We ran r2SCAN on a random alloy of Cu2ZnSn0.5Ge0.5S4 in Pmn21 and found that its volume is 19.2 Å³/atom. When K2AgAs3Se6 in P2_1/c is calculated with r2SCAN+rVV10, the volume is 27.8 Å³/atom. In experiments on K2AgAs3Se6 (P21/c), the volume is 27.89 Å³/atom (diffraction).